Calculated properties

Calculations on Pb5SSe2Te2 [R3m, #160] (+2.4% equibiaxial strain in (0001)) with GGA-PBEsol (remark: doubtful: the gap is so narrow that the bands may be inverted) yield a directionally averaged hole effective mass (harmonic mean) of 0.114 m_0.
With r²SCAN+D3(BJ), we obtain for SiPCl [P1, #1] a directionally averaged hole effective mass (harmonic mean) of 0.411 m_0.
Calculations on Zn2GaAl3O8 [Cm, #8] (+1.5% equibiaxial strain in (001)) with GGA-PBE (remark: doubtful) yield a directionally averaged hole effective mass (harmonic mean) of 1.417 m_0.
Experimentally, unstrained LiMnO2 (Pmmn) has an ordered moment of 3.69 μB (for Mn, 11 K, neutron powder diffraction). Calculations on lithium manganese dioxide [P-1, #2] (-4.5% biaxial strain in (001), no Poisson relaxation) with GGA-PBE yield a directionally averaged hole effective mass (harmonic mean) of 2.037 m_0, a largest on-site spin moment of 3.398 μB, a strain energy of 41.28 meV/atom and a mean in-plane stress σ_∥ (positive = tensile) of -16.35 GPa.
Calculations on MgCd2Zn2Te5 [Imm2, #44] (-2% equibiaxial strain in (001)) with GGA-PBEsol yield a directionally averaged hole effective mass (harmonic mean) of 0.206 m_0, a strain energy of 4.089 meV/atom and a mean in-plane stress σ_∥ (positive = tensile) of -1.016 GPa.
With GGA-PBEsol, we obtain for Sr2CaMoO6 [Fm-3m] (at 2 GPa) (remark: doubtful) a directionally averaged hole effective mass (harmonic mean) of 1.524 m_0.
Calculations on WMo3S8 [P-6m2, #187] with LDA yield a directionally averaged hole effective mass (harmonic mean) of 0.669 m_0.
Calculations on ScInN2 [R-3m, #166] (uniaxial [0001] strain of +0.8%) with GGA-PBEsol yield a directionally averaged hole effective mass (harmonic mean) of 0.405 m_0, a strain energy of 0.715 meV/atom and an applied uniaxial stress (σ > 0 for tension) of 2.537 GPa.
Calculations on MnTiO3 [R3c] (at 4 GPa) with r²SCAN (remark: doubtful) yield a directionally averaged hole effective mass (harmonic mean) of 4.524 m_0.
Calculations on CdZnTe2 [R3m, #160] (+2% biaxial strain in (0001), no Poisson relaxation) with PBE+rVV10L yield a directionally averaged hole effective mass (harmonic mean) of 0.161 m_0.
With optB88-vdW, we obtain for MgSnO2 [Pm] (at 5 GPa) a directionally averaged hole effective mass (harmonic mean) of 2.644 m_0.
Calculations on CdZn3S3Se [Cm, #8] (+1.6% biaxial strain in (001), no Poisson relaxation) with GGA-PBE yield a directionally averaged hole effective mass (harmonic mean) of 0.346 m_0, a strain energy of 4.759 meV/atom and a mean in-plane stress σ_∥ (positive = tensile) of 2.057 GPa.
With revPBE, we obtain for Pb3ZrHfSnO9 [Pm, #6] (uniaxial [100] strain of +0.5%) a directionally averaged hole effective mass (harmonic mean) of 0.800 m_0.
Calculations on Se5S [P1, #1] with r²SCAN+D3(BJ) (remark: doubtful) yield a directionally averaged hole effective mass (harmonic mean) of 0.420 m_0.
Calculations on LiBO2 [P21/c] (-1.5% biaxial strain in the (001) plane, other dimensions held) with GLLB-SC yield a directionally averaged hole effective mass (harmonic mean) of 2.235 m_0.
With GFN1-xTB (tight binding), we obtain for SnSi7C8 [Pm, #6] a directionally averaged hole effective mass (harmonic mean) of 1.151 m_0, an isotropic shear modulus μ (Hill approximation) of 124.8 GPa, a Young's modulus (Voigt–Reuss–Hill average) of 309.5 GPa, an isotropic Poisson ratio (VRH) of 0.240 and an empirical-model Hv of 18.85 GPa.
Calculations on Mo2SSe3 [P3m1] (+3% shear strain between [1-100] and [11-20]) with PBE+D3(BJ) yield a directionally averaged hole effective mass (harmonic mean) of 0.887 m_0, a strain energy of 4.069 meV/atom and a shearing stress of 2.282 GPa.
Calculations on BaAl2ZrO6 [Imm2, #44] with GGA-PBE yield a directionally averaged hole effective mass (harmonic mean) of 1.276 m_0.
With GGA-PBE, we obtain for Pb6S3SeTe2 [C2/m, #12] (+1% biaxial strain in (100), no Poisson relaxation) (remark: doubtful) a directionally averaged hole effective mass (harmonic mean) of 0.155 m_0.
With mBJ, we obtain for NaLaPb2O6 [I-42m, #121] (in the unit cell of NaLaSn2O6) a directionally averaged hole effective mass (harmonic mean) of 0.649 m_0.
With GGA-PBE, we obtain for SnGeN2 [Ima2, #46] (+1% equibiaxial strain in (001)) a directionally averaged hole effective mass (harmonic mean) of 0.654 m_0, a strain energy of 1.742 meV/atom and a mean in-plane stress σ_∥ (positive = tensile) of 2.106 GPa.
With GGA-PBEsol, we obtain for In4AlP5 [Cm] (-1.5% uniaxial strain along [010]) a directionally averaged hole effective mass (harmonic mean) of 0.178 m_0, a strain energy of 1.653 meV/atom and an applied uniaxial stress (σ > 0 for tension) of -1.441 GPa.
With WC, we obtain for K8SeO3 [Pm-3m, #221] a directionally averaged hole effective mass (harmonic mean) of 4.333 m_0.
With GGA-PBEsol, we obtain for Sn3SiO8 [Immm, #71] (+1.5% equibiaxial strain in (001)) a directionally averaged hole effective mass (harmonic mean) of 1.430 m_0, a strain energy of 7.221 meV/atom and a mean in-plane stress σ_∥ (positive = tensile) of 7.128 GPa.